Formula & Symmetry & experiment & Functional & Result \\
\hline
Cu2HgSnTeSe3 & Cm & - & r2SCANh & calculated least direct gap 0.24 eV; density 6.50 g/cm³; energy above competing phases 14 meV/atom \\
monoclinic GeAs & - & band gap 0.8 eV (monoclinic layered, single crystal, 77 K, scanning tunnelling spectroscopy) & HSE06 & calculated least direct gap 0.95 eV; calculated band gap with spin-orbit coupling 0.94 eV \\
SrBiFeTiO6 & P21 & - & r2SCAN+U & calculated least direct gap 2.56 eV \\
orthorhombic Sb2Se3 & - & smallest direct gap 1.17 eV (orthorhombic, 298 K), band gap 1.2 eV (orthorhombic, 0 K, approximate) & r²SCAN & calculated least direct gap 1.21 eV; calculated band gap with spin-orbit coupling 1.08 eV \\
Zn3Al2Te6 & R3 & - & HSE06 & calculated least direct gap 2.54 eV; calculated band gap with spin-orbit coupling 2.25 eV \\
Ga4Sb3As & I-42m & GaAs0.25Sb0.75 (alloy, F-43m): band gap 0.68 eV (polycrystal, 300 K, optical) & r2SCANh & calculated least direct gap 0.92 eV; density 5.53 g/cm³; energy above competing phases 18 meV/atom \\
Li2CuCoO4 & P2/m & - & r²SCAN & calculated least direct gap 0.33 eV \\
trigonal Na4Ti5O12 & - & - & HSE06 & calculated least direct gap 4.28 eV \\
Cd3ZnS4 & P-43m & - & HSE06 & calculated least direct gap 2.37 eV \\
W3MoSe8 & P-6m2 & - & HSE06 & calculated least direct gap 1.62 eV \\
HgC4N2H14Br4 & P21/c & - & HSE06 & calculated least direct gap 2.80 eV; calculated band gap with spin-orbit coupling 2.59 eV \\
Gd2O2(CN2) & P-3m1 & - & HSE06 & calculated least direct gap 5.11 eV; calculated band gap with spin-orbit coupling 5.08 eV \\